Simulation summary

VO<sub>2</sub>, ultrathin sheet, constrained to the NbO<sub>2</sub> lattice; LDA; calculated band gap: 0.00 eV
LiGaO<sub>2</sub> [P4/mmm], +0.8% [001] uniaxial strain; GW (G₀W₀@PBEsol); calculated band gap: 3.39 eV [measured: unstrained LiGaO2 (orthorhombic, Pna21): band gap = 5.6 eV]
Zr<sub>2</sub>TiPdSi<sub>4</sub> [Pm], biaxial ε<sub>∥</sub> = -2.4%, (001) plane; PBE; calculated band gap: 0.00 eV
HfPd<sub>2</sub>Te<sub>4</sub>Se<sub>2</sub> [P3m1], (0001)-plane biaxial strain: +1.6%, cell clamped out of plane; vdW-DF-cx; calculated band gap: 0.00 eV
α-NaVO<sub>3</sub> [C2/c], biaxial ε<sub>∥</sub> = +1%, (001) plane; r2SCANh; calculated band gap: 4.38 eV [measured: unstrained NaVO3 (C2/c): band gap = 3.1 eV (powder, 295 K, diffuse reflectance)]
PtSnS [P2<sub>1</sub>3], strained +2.25% in shear between [110] and [001]; HSE06@PBE; calculated band gap: 1.03 eV
LiCrS<sub>2</sub> [C2/m], biaxial ε<sub>∥</sub> = -1.6%, (001) plane; HSE06; calculated band gap: 2.01 eV
NbWSe<sub>4</sub> [P-3m1], constrained to the NbWS<sub>4</sub> lattice; SCAN; calculated band gap: 0.00 eV
CaMnPb [P4/nmm]; WC+SOC (remark: not the ground state); calculated band gap: 0.00 eV
ScCdInO4 [R3m], at 5 GPa; HSE06; calculated band gap: 2.81 eV
Sr<sub>3</sub>AsSb [Pm-3m], under 2 GPa; GW (G₀W₀@PBEsol); calculated band gap: 0.74 eV
SnPbI<sub>4</sub> [P2/m]; LDA; calculated band gap: 1.77 eV
HfZr<sub>2</sub>SiO<sub>8</sub> [P-4m2], constrained to the HfZr<sub>2</sub>TiO<sub>8</sub> lattice; PBEsol; calculated band gap: 1.34 eV
half-Heusler TiCoSb [F-43m], biaxial ε<sub>∥</sub> = -3%, (111) plane; HSE06; calculated band gap: 1.36 eV
B1 NaCl, constrained to the AgCl lattice; HSE06; calculated band gap: 6.96 eV [measured: unstrained NaCl (NaCl type, Fm-3m): band gap = 8.5 eV]
rutile (TiO<sub>2</sub>), biaxial ε<sub>∥</sub> = +3%, (110) plane; HSE06; calculated band gap: 3.32 eV [measured: unstrained TiO2 (rutile, P42/mnm): band gap = 3.0 eV (bulk)]